Ag₂Ni₃SbO₈ (R-3m, rhombohedral) / DFT (PBEsol) / N(E) within ~0.4 eV of EF: 0.452 states/eV per atom / DOS spin polarization near EF: 68.53 % / largest single-site spin moment (m_max): 0.770 Bohr magnetons
Ba₃Au₂ intermetallic (R-3, rhombohedral), -1% (0001) biaxial strain / PBE+D3 / N(E) within ~0.4 eV of EF: 0.798 states/eV per atom
MnPt₃ intermetallic (P4/mmm, tetragonal), using the MnZn₃ cell parameters / vdW-DF2 / N(E) within ~0.4 eV of EF: 0.859 states/eV per atom / largest single-site spin moment (m_max): 3.712 Bohr magnetons; vs measured: unstrained MnPt3 (Pm-3m): ordered moment 3.6 μB (for Mn, 77 K, neutron diffraction with magnetization)
W2Al5N7 (P-6m2) / DFT (PBEsol) / N(E) within ~0.4 eV of EF: 0.177 states/eV per atom
InB₂As₃ (P-6m2, hexagonal), at 1 GPa / DFT-LDA / N(E) within ~0.4 eV of EF: 0.298 states/eV per atom
WN (P63mc) / DFT (PBEsol) / N(E) within ~0.4 eV of EF: 0.389 states/eV per atom
Ruddlesden–Popper Sr₃V₂O₇ (I4/mmm, tetragonal), uniaxial strain ε = -1% along [001] / DFT (PBEsol) / N(E) within ~0.4 eV of EF: 0.304 states/eV per atom / elastic strain energy: 1.100 meV/atom / uniaxial stress (+ tensile, − compressive): -2.412 GPa
Hf₃CN₂ (P2₁/m, monoclinic), -1% (001) biaxial strain / BLYP / N(E) within ~0.4 eV of EF: 0.256 states/eV per atom
Au₅Pd₃Sn₈ intermetallic (P-3m1, trigonal), +1.5% biaxial (0001) strain at constant perpendicular cell length / DFT (PBEsol) / N(E) within ~0.4 eV of EF: 0.402 states/eV per atom / elastic strain energy: 6.262 meV/atom / average of the two in-plane principal stresses (tension taken as positive): 3.034 GPa
tantalum tungsten carbide Ta₃WC₄ (C2/c, monoclinic), uniaxial strain ε = +1.6% along [100] / DFT (PBEsol) / N(E) within ~0.4 eV of EF: 0.329 states/eV per atom
Sn₃C₂Ge (P3m1, trigonal) / DFT (PBEsol) / N(E) within ~0.4 eV of EF: 0.198 states/eV per atom
HfZr2N3 (P-3m1), +1% uniaxial strain along [11-20] / r2SCAN meta-GGA / N(E) within ~0.4 eV of EF: 0.248 states/eV per atom / elastic strain energy: 1.661 meV/atom / uniaxial stress (+ tensile, − compressive): 4.523 GPa
Hf2WTiO8 (Pm), -2.4% biaxial strain in the (001) plane, other dimensions held / revPBE / N(E) within ~0.4 eV of EF: 0.331 states/eV per atom / DOS spin polarization near EF: 17.13 % / largest single-site spin moment (m_max): 0.214 Bohr magnetons
IrPtCo₂Cu₂ intermetallic (P3m1, trigonal), uniaxial strain ε = +1.5% along [0001] / AM05 / N(E) within ~0.4 eV of EF: 0.981 states/eV per atom / DOS spin polarization near EF: -47.16 % / largest single-site spin moment (m_max): 1.842 Bohr magnetons
tantalum molybdenum nitride TaMo₂N₃ (P-3m1, trigonal), +1.5% (10-10) biaxial strain / DFT (PBEsol) / N(E) within ~0.4 eV of EF: 0.427 states/eV per atom / elastic strain energy: 9.924 meV/atom / average of the two in-plane principal stresses (tension taken as positive): 10.54 GPa
tantalum tungsten molybdenum sulfide TaW₂MoS₈ (P-6m2, hexagonal) / PBE+D3(BJ) / N(E) within ~0.4 eV of EF: 0.174 states/eV per atom